DFT results

We ran DFT-PBEsol on Cd₃Se₂Te [#21] (remark: without LO-TO splitting) and found that its highest optical phonon frequency at Γ is 181 cm^-1.
We ran DFT-r2SCAN on BaCa4Te5 [C2/m] (-4.5% biaxial strain in the (001) plane, other dimensions held) (remark: without LO-TO splitting) and found that its highest optical phonon frequency at Γ is 226 cm^-1.
When Pb2Bi2STe4 [R3m] is calculated with rVV10 (remark: without LO-TO splitting), the highest optical phonon frequency at Γ is 185 cm^-1.
We ran PET-OMAD-S (machine-learned potential) on LaOBr [P4/nmm] (at 1.5 GPa) (remark: without LO-TO splitting) and found that its highest optical phonon frequency at Γ is 392 cm^-1.
When BiCdCsBr₆ [#149] is calculated with DFT-PBEsol (remark: without LO-TO splitting), the highest optical phonon frequency at Γ is 162 cm^-1.
When RbCO₃ [#167] (-3.6% equibiaxial strain in (112̄0), other strain components zero) is calculated with PET-OMat-S (machine-learned potential) (remark: doubtful: the result may have an error that comes from the set-up or the analysis; without LO-TO splitting), the highest optical phonon frequency at Γ is 1380 cm^-1.
When Mg₂SnNa₂Te₄ [#12] is calculated with PET-OMat-S (machine-learned potential) (remark: without LO-TO splitting), the highest optical phonon frequency at Γ is 291 cm^-1.
When Sn₂As₂STe₄ [#164] is calculated with DFT (LDA) (remark: without LO-TO splitting), the highest optical phonon frequency at Γ is 208 cm^-1.
We ran DFT-PBEsol on Al₂AgLiSe₃Te [#1] (remark: without LO-TO splitting) and found that its highest optical phonon frequency at Γ is 360 cm^-1.
When D03 Fe₃Ge (uniaxial [111] strain of +2.4%, laterally clamped) is calculated with DFT-r2SCAN (remark: without LO-TO splitting), the highest optical phonon frequency at Γ is 278 cm^-1.
We ran GFN1-xTB (tight binding) on hexagonal-diamond Ge [P63/mmc] (+2% uniaxial strain along [1-100]) (remark: without LO-TO splitting) and found that its highest optical phonon frequency at Γ is 229 cm^-1. When unstrained Ge (4-layer polytype, P63/mmc) is measured, the highest zone-centre phonon is 299 cm⁻¹ (powder, Raman).
We ran DFT-HSE06 on WSrCd₂O₆ [#12] (remark: without LO-TO splitting) and found that its highest optical phonon frequency at Γ is 825 cm^-1.
We ran PET-MAD-S 1.6 (machine-learned potential) on In4As2PSb [I-4] (+1% biaxial strain in the (001) plane) (remark: without LO-TO splitting) and found that its highest optical phonon frequency at Γ is 288 cm^-1.
We ran PET-OMat-S+D3(BJ) (machine-learned potential) on Hg₂Te₂Se₃S [#8] ((001) biaxial strain, ε = +0.75%) (remark: without LO-TO splitting) and found that its highest optical phonon frequency at Γ is 280 cm^-1.
When LiCuGa2Se4 [I-42m] is calculated with DFT-PBEsol (remark: without LO-TO splitting), the highest optical phonon frequency at Γ is 386 cm^-1.
When YSi2 [P6/mmm] (+1.2% shear strain between [0001] and [1-100]) is calculated with vdW-DF-cx (remark: without LO-TO splitting), the highest optical phonon frequency at Γ is 415 cm^-1.
We ran AM05 on zinc-blende CoN (at p = 3 GPa) (remark: without LO-TO splitting) and found that its highest optical phonon frequency at Γ is 656 cm^-1.
We ran DFT-PBEsol on Pt5Zn3 [R-3m] (remark: without LO-TO splitting) and found that its highest optical phonon frequency at Γ is 217 cm^-1.
When Zr4GeSi [I422] (-4.5% biaxial strain in the (100) plane, other dimensions held) is calculated with HISS (remark: without LO-TO splitting), the highest optical phonon frequency at Γ is 377 cm^-1.
When SnHfS₄ [#156] is calculated with r2SCAN+D3(BJ) (remark: without LO-TO splitting), the highest optical phonon frequency at Γ is 360 cm^-1.
We ran SevenNet-l3i5 (machine-learned potential) on Ta3Ir2In3 [P-62m] (remark: doubtful: it relaxed to a cell whose proportions differ from the given one's by over 8%; without LO-TO splitting) and found that its highest optical phonon frequency at Γ is 164 cm^-1.
When MgRh5 [P-62m] (+2% biaxial strain in the (0001) plane) is calculated with DFT-PBEsol (remark: without LO-TO splitting), the highest optical phonon frequency at Γ is 308 cm^-1.
When In₂RhY [#63] is calculated with DFT-r2SCAN (remark: without LO-TO splitting), the highest optical phonon frequency at Γ is 179 cm^-1.
We ran optPBE-vdW on EuOH [#166] (remark: without LO-TO splitting) and found that its highest optical phonon frequency at Γ is 907 cm^-1.